First-principles data

crystal & symmetry & experimental value & theory & V_MLIP (MLIP-relaxed geometry, not DFT-relaxed) [Å3/atom] & formation energy from a machine-learning potential on its own relaxed structure without DFT relaxation [eV/atom] & energy relative to competing phases from a machine-learning potential, on a geometry optimized with the potential but not with DFT [meV/atom] \\
\hline
NaBO2 & P63/m & NaBO2 (R-3c): volume 11.08 Å³/atom (diffraction), formation enthalpy -977 kJ/mol (298 K) & a learned potential, on a structure that the potential relaxed and DFT didn't & 12.93 & -2.479 & 67 \\
Y2PdH4 & I4/mmm & - & a learned potential, on a structure that the potential relaxed and DFT didn't & 11.46 & -0.674 & 97 \\
Mo2Re5SiB2 & P4/mbm & - & a learned potential, on a structure that the potential relaxed and DFT didn't & 12.68 & -0.179 & 85 \\
BaMg4B5 & P4/mmm & - & a learned potential, on a structure that the potential relaxed and DFT didn't & 16.09 & -0.254 & 43 \\
RhCuCd2In & P3m1 & - & a learned potential, on a structure that the potential relaxed and DFT didn't & 18.39 & -0.137 & 102 \\
ScPd2H2 & I4/mmm & - & a learned potential, on a structure that the potential relaxed and DFT didn't & 10.62 & -0.296 & 361 \\
RbLuF4 & Cmcm & - & a learned potential, on a structure that the potential relaxed and DFT didn't & 19.74 & -3.933 & 48 \\
CuBeP & P4/nmm & - & a learned potential, on a structure that the potential relaxed and DFT didn't & 12.53 & -0.225 & 27 \\